PBE0@PBE run on monoclinic Li₄SbNbO₆ in C2, No. 5 finished: theoretical E_g = 4.33 eV
PBE+SOC run on tetragonal NbSiC₂ in P4̄m2, No. 115 finished: mean density of states in a window of roughly ±0.2 eV centred on E_F = 0.656 states/eV per atom, mean carrier speed at the Fermi energy = 3.329 10⁵ m/s
r2SCAN meta-GGA run on monoclinic HgZn₅Te₆ in Cm, No. 8, -2% biaxial strain parallel to (100) finished: cell volume per atom = 28.8 A^3/atom
PET-OMAD-S (machine-learned potential) run on GeSi2N4 in Pm, -3.6% biaxial strain in the (100) plane finished: cell volume per atom = 10.6 A^3/atom
HSE06 hybrid DFT run on BiScSTe₂, sheet, biaxially strained in plane by +2% finished: theoretical lowest direct bandgap = 1.383 eV
PET-OMat-S (machine-learned potential) run on wurtzite AlN in P63mc finished: shear modulus (VRH average) = 123.0 GPa, polycrystalline Young's modulus (Hill) = 303.3 GPa, c11 = 375.3 GPa, c12 = 124.7 GPa, c13 = 85.63 GPa, c33 = 363.4 GPa; vs experimental value: shear modulus 126 GPa (ceramic, hot-pressed), Young's modulus 350 GPa (hexagonal, ceramic, approximate), C11 419 GPa (wurtzite, ultrasonics), C12 148.5 GPa (single crystal, ultrasonic pulse-echo), C13 98.9 GPa (single crystal, ultrasonic pulse-echo), C33 395 GPa (hexagonal, single crystal, 298 K)
HSE06 hybrid DFT run on layered LiCoO₂ in R3̄m, No. 166, +3% equibiaxial strain in (0001), other strain components zero finished: theoretical E_g = 3.97 eV
PET-OMAD-S+D3(BJ) (machine-learned potential) run on SnPtSe₄, sheet, uniaxial strain ε_yy = +2.4%, y in-plane and ⊥ shortest lattice vector finished: frequency of the lowest Γ-point optical mode (negative values denote imaginary frequencies) = 74.48 cm⁻¹
DFT (PBEsol) run on tetragonal ordered Sn₀.₅Si₀.₅O₂ in I4̄, No. 82, +0.5% biaxial strain parallel to (110) finished: theoretical lowest direct bandgap = 3.485 eV
GW (G₀W₀@PBE) run on SiGe in P-6m2, -0.5% biaxial strain in the (10-10) plane finished: theoretical E_g = 0.78 eV; vs experimental value: Si0.5Ge0.5 (alloy, amorphous): optical gap 1.43 eV (film, hydrogenated a-Si,Ge:H, about 50 at.% Ge, magnetron sputtered, Tauc plot)
PBE+D3(BJ) run on tetragonal VWN₂Se₂ in P4/mmm, No. 123, +1.5% biaxial strain parallel to (001) finished: maximum site-projected spin moment = 1.042 μ_B, elastic strain energy = 11.04 meV atom⁻¹, half-trace of the in-plane stress tensor (compression negative) = 8.256 GPa
DFT (PBEsol) run on paraelectric LiNbO₃, at 6 GPa (remark: doubtful) finished: reciprocal of the direction-averaged inverse hole effective mass = 0.839 m_e
DFT (PBE) run on orthorhombic HfNbGe₄ in F222, No. 22, +3% biaxial strain parallel to (001) finished: cell parameter a = 5.316 Å, lattice parameter b = 9.098 Å, lattice parameter c = 8.921 Å, ρ_calc = 8.651 g/cm3, average nearest-neighbour interatomic distance = 2.696 Å, minimum first-shell coordination distance d_min of Ge = 2.687 Å
PBE+U run on monoclinic Ir₂CoO₆ in C2/c, No. 15 finished: cell parameter a = 10.41 Å, lattice parameter b = 9.111 Å, lattice parameter c = 5.265 Å, conventional unit-cell parameter β = 100.6 deg
r2SCAN+D3(BJ) run on tetragonal RbCa₂AsSe in I4̄m2, No. 119 finished: electron band mass = 0.30 m_e
MACE-MPA-0 (machine-learned potential) run on Zr2Ti3N5 in R-3m, +3% biaxial strain in the (0001) plane, other dimensions held finished: elastic strain energy = 31.70 meV atom⁻¹, half-trace of the in-plane stress tensor (compression negative) = 15.01 GPa
DFT (PBEsol) run on tetragonal YGaAl₂N₄ in P4̄2m, No. 111, cell parameters taken from InGaAl₂N₄ finished: static dielectric constant κ = 10.6
r2SCAN meta-GGA run on BiTaS4 in P-6m2 (remark: doubtful: it includes the strain energy of another functional's geometry) finished: heat of formation = -0.45 eV per atom
r2SCAN meta-GGA run on tetragonal PtAl₂ in I4/mmm, No. 139 finished: heat of formation = -0.76 eV per atom; vs experimental value: PtAl2 (Fm-3m): formation enthalpy -252 kJ/mol (quoted from the de Boer and Pretorius compilations)
MACE-MPA-0 (machine-learned potential) run on orthorhombic GaAlNSb in Pmm2, No. 25 (remark: doubtful: it relaxed to a cell whose proportions differ from the given one's by over 8%) finished: cell volume per atom = 18.5 A^3/atom
r2SCAN meta-GGA run on Hf3N4 in I-43d finished: electron band mass = 0.56 m_e
DFT (PBEsol) run on tetragonal HfZrN₂F₂ in P4̄m2, No. 115, +2% uniaxial strain parallel to [110] finished: elastic strain energy = 5.458 meV atom⁻¹, σ (uniaxial, tension positive) = 8.194 GPa
RPBE run on TiVSi2 in Cmmm, at 8 GPa finished: total density of states (TDOS) at E_F = 0.647 states/eV per atom
DFT (PBEsol) run on FeCoSi4 in R-3m, at 5 GPa finished: theoretical E_g = 0.00 eV